Calculated properties

| crystal | symmetry | case | functional | remark | result | measured |
|---|---|---|---|---|---|---|
| YMgCu4 | F-43m | - | RPBE | - | adsorption energy of H by RPBE -0.381 eV; adsorption energy of CO by RPBE -1.36 eV; adsorption energy of H less that of CO by RPBE 0.98 eV | - |
| BaCa7Zr12O32 | Cm | - | hybrid DFT (HSE06) | - | computed band gap with spin-orbit coupling 5.39 eV | - |
| Th5As4Te | C2/m | - | DFT (r2SCAN) | - | magnetic moment 0.00 μB per atom | - |
| Ti3SnN | Pm-3m | - | DFT (r2SCAN) | - | computed band gap 0.00 eV | - |
| Bi4Te3S3 | R3m | - | HSE06+D3 | - | computed least direct gap 0.56 eV; computed band gap with spin-orbit coupling 0.10 eV; density 7.72 g/cm³; energy above competing phases 15 meV/atom | Bi2Te1.5S1.5 (alloy, R-3m): band gap = 0.2 eV (ARPES at 10-80 K) |
| Zr36TaGe17N18 | P-6m2 | - | DFT (PBEsol) | - | volume 15.5 Å³ per atom | - |
| Pb7Bi4Se13 | C2/m | - | r2SCAN+rVV10 | - | density 7.87 g/cm³; energy above competing phases 6 meV/atom; cohesive energy 3.36 eV/atom | density = 8.06 g/cm³ (monoclinic, single crystal, 100 K, X-ray density) |
| TiP-type HfAs(10-10) slab | - | - | DFT (r2SCAN) | - | surface energy 1.20 J/m² | - |
| marcasite-type ruthenium ditelluride | Pnnm | - | DFT (r2SCAN) | - | shear modulus 76 GPa; Young's modulus 186 GPa | - |
| NaZn2InTe4 | I-42m | - | r2SCAN+rVV10 | - | shear modulus 11 GPa; Young's modulus 29 GPa | - |
| fayalite (ferrous orthosilicate) | - | - | r2SCAN+rVV10 | - | shear modulus 50 GPa; Young's modulus 134 GPa | shear modulus = 50.9 GPa (olivine, single crystal, 298 K, Hill average of single-crystal constants, resonance), Young's modulus = 141 GPa (296 K, from the bulk modulus and Poisson's ratio measured by Chung) |
| NbRh | P2/m | (111) surface | DFT (r2SCAN) | - | surface energy 2.22 J/m² | - |
| Pb3Te4(01-18) slab | R-3m | - | r2SCAN+rVV10 | perhaps lowered by a distortion | surface energy 0.32 J/m² | - |
| HfSnS3 | Pnma | - | the study of doping limits (r2SCAN+rVV10, against HSE06's band edges) | - | p-type doping limit above the valence-band top 0.04 eV; n-type doping limit below the conduction-band bottom -0.023 eV | - |
| Sc3Cu4Si4 | Immm | temperature: 1200 | PET-MAD, by classical dynamics at 300 K | - | linear thermal expansion at 300 K in dynamics under a universal potential 13.6 10⁻⁶/K | - |
| Sc3MgAl | Cmcm | - | DFT (PBEsol) | - | density 2.92 g/cm³; energy above competing phases 23 meV/atom; states at Fermi level 1.07 per eV per atom | - |